Simulation summary

A Te-on-S substitution (Te_S) in Cs₄SSe in R3̄m (substituted fraction x = 1/4) was studied in r2SCAN+rVV10, where its substitution energy equals 0.31 eV.
A neutral Hf monovacancy (V_Hf) in HfTi₂Ge₂ in P4/mbm (30 atoms per supercell, pure elements as reference) was studied in mBEEF (remark: doubtful: it includes the strain energy of another functional's geometry), where its energy of formation equals 3.16 eV.
Zn₂ZrGe₂(100) in Cmcm (7.6 Å thin film) was studied in PBEsol, where its WF equals 4.49 eV.
Mo₃GeSi₅(010) in Imm2 (9.6 Å thin film) was studied in HSE06, where its theoretical energy band gap equals 0.00 eV.
A Fe-on-In substitution (Fe_In) (6-fold site) in Pt₂In₃ in P3̄m1 (substituted fraction x = 1/18) was studied in r2SCAN, where its density of states within about 0.4 eV of the Fermi energy equals 0.266 states/eV per atom, its spin polarisation of the electronic states near the Fermi level equals -13.85 %, its cell spin magnetic moment equals 3.695 Bohr magnetons and its highest spin magnetic moment among all atomic sites equals 3.447 Bohr magnetons.
HfTiFe₂Ir₂Ga₂ in P4̄m2 was studied in TPSS, where its density of states within about 0.4 eV of the Fermi energy equals 0.319 states/eV per atom.
Within LDA, a Sr-on-Ba substitution (Sr_Ba) in Ba₂ZnSn in Fm3̄m (substituted fraction x = 1/16) is found to have a theoretical HOMO-LUMO gap of 0.000 eV.
Within r2SCAN, Y₁₂Pb₂As₇Sb₇ in R3̄ (well-separated dopants) is found to have a density of states within about 0.4 eV of the Fermi energy of 0.300 states/eV per atom and a pairwise interaction energy ΔE_int (positive = repulsive) of 0.059 eV.
Within HSE06, CuAgCdGeSe₂Te₂ in P1 is found to have a mean Cu–neighbor distance (4 nearest neighbors) of 2.517 angstrom.
NaBa₂RuO₆(110) in Fm3̄m (5.8 Å thin film) was studied in HISS, where its theoretical energy band gap equals 1.76 eV.
Within r2SCAN, Fe₇Ni₂(0001) in P3̄m1 (14.6 Å thin film) is found to have a surface energy of 2.95 J/m^2.
Within PBEsol, FeRh₃Al₂ in P4/mmm is found to have a density of states within about 0.2 eV of the Fermi energy of 0.507 states/eV per atom, a spin polarisation of the electronic states near the Fermi level of -65.44 %, a polycrystalline shear modulus in the Voigt-Reuss-Hill approximation of 101.5 GPa, a Hill-averaged Young's modulus of 263.1 GPa, an elastic stiffness c11 of 311.7 GPa and an elastic stiffness c12 of 158.2 GPa.
Zr₄Mo₄SiGe₃ in Pm was studied in MACE-MPA-0 (machine-learned potential), where its V/N equals 17.4 Å³ per atom.
Zr substituting for Hg in Cu2HgSnTe4 in I-42m (1 in 4) was studied in HSE06 (remark: doubtful), where its highest spin magnetic moment among all atomic sites equals 0.000 Bohr magnetons.
Within r2SCAN, SnHfS3 in Pnma is found to have a V/N of 24.6 Å³ per atom. In experiments on it, the volume is 23.42 Å³/atom (diffraction).
A thin (100)-oriented layer of CaCuAl (ca. 14 Å thick, in the ordered crystal's own setting) was studied in LDA, where its density of states within about 0.2 eV of the Fermi energy equals 0.467 states/eV per atom.
Within r2SCAN, BaSrTlInI₆ in R3 is found to have a V/N of 50.0 Å³ per atom.
The (100) surface of Pd2Ge3 in Pnma (8.4 Å film) was studied in PBEsol, where its WF equals 4.77 eV.
TaMo₆ in R3̄ was studied in PBEsol, where its V/N equals 15.6 Å³ per atom.
ScPtGe(001) in Pnma (14.8 Å thin film) was studied in r2SCAN-L (remark: doubtful), where its density of states within about 0.2 eV of the Fermi energy equals 0.496 states/eV per atom.
A neutral In monovacancy (V_In) (site 2 of 2) in MgIn₂GeO₆ in R3 (40 atoms/cell) was studied in RS-DDH (remark: doubtful), where its theoretical largest energy gap near the Fermi level equals 1.948 eV.
BaMgO₂(010) in Pnma (5.2 Å thin film) was studied in LDA, where its ionization potential (IP) equals 3.56 eV.
Within r2SCAN+rVV10, SrCa₅Zn₄(110) in P4/mmm (10.4 Å thin film) is found to have a WF of 3.01 eV.
Sr₂PdZn₅ in P2₁/m was studied in optB88-vdW, where its density of states within about 0.4 eV of the Fermi energy equals 0.480 states/eV per atom.